Simulation summary

formula & space group & case & functional & remark & result & experimental value \\
\hline
Rb$_{2}$MnF$_{5}$Br & #107 & - & PBEsol & doubtful & directionally averaged hole effective mass (harmonic mean) 3.103 mₑ & - \\
BaIrPdO$_{6}$ & #149 & - & PBEsol & - & V/N 14.9 A^3/atom & - \\
BaZn3Ga & I4mm & - & LDA & - & electronic density of states near the Fermi level (within about 0.2 eV) 0.617 states/eV per atom & - \\
La$_{6}$AsP$_{3}$Se$_{2}$ & #5 & biaxial ε$_{∥}$ = +2.4%, (100) plane & HISS+SOC & - & calculated E$_{g}$ 0.00 eV & - \\
MAX-phase Zr$_{2}$InN & - & +0.75% axial strain in the [0001] direction & r²SCAN & - & electronic density of states near the Fermi level (within about 0.2 eV) 0.401 states/eV per atom; strain-induced change in total energy 0.563 meV/atom; uniaxial stress (tension positive) 1.312 GPa & - \\
NaSrIrH$_{6}$ & #216 & - & LDA & - & V/N 10.9 A^3/atom & - \\
weberite-type Y$_{3}$TaO$_{7}$ & #20 & - & PBEsol & - & V/N 13.1 A^3/atom & volume = 13.17 Å³/atom (diffraction) \\
WSi$_{2}$ (tungsten disilicide) & #181 & lattice parameters set to MnSi$_{2}$ values & HSE06 & - & calculated E$_{g}$ 0.44 eV & WSi2 (hexagonal, P6222): band gap = 0.4 eV (film, resistivity vs temperature) \\
MgLaSn & #129 & - & rSCAN & - & electronic density of states near the Fermi level (within about 0.2 eV) 0.861 states/eV per atom & - \\
Fr2LuAgBr6 & Fm-3m & -1.5% uniaxial strain along [110] & r2SCAN+D3(BJ)-ATM & - & lowest zone-center optical phonon frequency (negative if imaginary) 23.11 1/cm; average ε$_{∞}$ 3.490; n$_{∞}$ (orientational average) 1.868 & - \\
ZrTa$_{2}$AlC$_{2}$ & #186 & - & PBEsol & - & E$_{f}$ -0.70 eV/atom & - \\
Sb$_{2}$Te$_{2}$Se & #11 & - & PET-OMat-S (machine-learned potential) & - & lowest zone-center optical phonon frequency (negative if imaginary) 27.11 1/cm & - \\
AlGa$_{2}$PAs$_{2}$ & #119 & +3% axial strain in the [100] direction & SG4 & doubtful & average ε$_{∞}$ 11.64; n$_{∞}$ (orientational average) 3.412 & - \\
In$_{2}$Al$_{2}$N$_{3}$P & #25 & - & PET-OMAD-S (machine-learned potential) & - & lowest zone-center optical phonon frequency (negative if imaginary) 80.91 1/cm & - \\
CdZn3SSe3 & Cm & - & HSE06 & - & E$_{f}$ -0.85 eV/atom & - \\
CsRb$_{2}$BiF$_{6}$ & #146 & - & CAM-B3LYP & - & bulk modulus K 23 GPa & - \\
Na$_{2}$HgTe$_{2}$ & #139 & - & HSE06 & - & E$_{f}$ -0.70 eV/atom & - \\
Ti$_{2}$Cr & #63 & biaxial ε$_{∥}$ = -1%, (001) plane & r²SCAN & - & unit-cell parameter a 3.037 Å; unit cell dimension b 12.70 Å; c-axis length 4.638 Å; calculated density 5.486 g/cm³; mean NN distance 2.432 Å; minimum distance from Cr to its nearest neighbors 2.426 Å & - \\
ZrMoC & #157 & lattice parameters set to TiMoC values & r²SCAN & - & electronic density of states near the Fermi level (within about 0.2 eV) 0.522 states/eV per atom & - \\
BaCaF$_{2}$Br$_{2}$ & #99 & - & PBEsol & - & ε$_{s}$ 12.5 & - \\
orthorhombic silicon disulfide & #72 & -0.75% axial strain in the [010] direction & PBEsol+D3(BJ) & doubtful: it relaxed to a cell whose proportions differ from the given one's by over 8% & strain-induced change in total energy 0.038 meV/atom; uniaxial stress (tension positive) -0.040 GPa & - \\
BaGaAlSe$_{4}$ & #125 & biaxial ε$_{∥}$ = +0.75%, (001) plane & PBEsol & - & strain-induced change in total energy 0.377 meV/atom; avg. in-plane stress (+ = tension) 0.436 GPa & - \\
K$_{4}$IBrCl$_{2}$F$_{4}$ & #38 & under biaxial strain of -4.5% in the (001) plane, other dimensions fixed & r²SCAN & without LO-TO splitting & highest phonon wavenumber at q = 0 (without LO–TO splitting) 371 1/cm & - \\
Y3Pt2Zn & P4/mmm & - & HSE06 & - & calculated E$_{g}$ 0.00 eV & - \\
CuVN$_{2}$ & #166 & - & PBEsol & - & lowest zone-center optical phonon frequency (negative if imaginary) -281.6 1/cm & - \\
Cu2GaBS4 & I-4 & - & PBEsol & - & n$_{∞}$ (orientational average) 2.931 & - \\
Sc$_{3}$Rh$_{3}$Ge$_{2}$Si & #189 & - & PBEsol & without LO-TO splitting & highest phonon wavenumber at q = 0 (without LO–TO splitting) 374 1/cm & - \\
Zr$_{3}$Cd$_{3}$Cu$_{2}$ & #189 & lattice parameters set to Zr$_{3}$Au$_{3}$Cu$_{2}$ values & HSEsol & - & electronic density of states near the Fermi level (within about 0.2 eV) 0.802 states/eV per atom & - \\
Ti$_{3}$Mo$_{5}$ & #65 & - & r²SCAN & - & E$_{f}$ -0.07 eV/atom & - \\
RbInO$_{2}$ & #166 & - & r²SCAN & without LO-TO splitting & highest phonon wavenumber at q = 0 (without LO–TO splitting) 480 1/cm & - \\
RbBrF & #139 & - & GW (G0W0@r2SCAN) & - & calculated E$_{g}$ 5.63 eV & - \\
ZnO$_{2}$ (zinc peroxide) & #205 & biaxial ε$_{∥}$ = +0.5%, (110) plane & r²SCAN & - & lowest zone-center optical phonon frequency (negative if imaginary) 130.9 1/cm; average ε$_{∞}$ 3.794; n$_{∞}$ (orientational average) 1.948 & - \\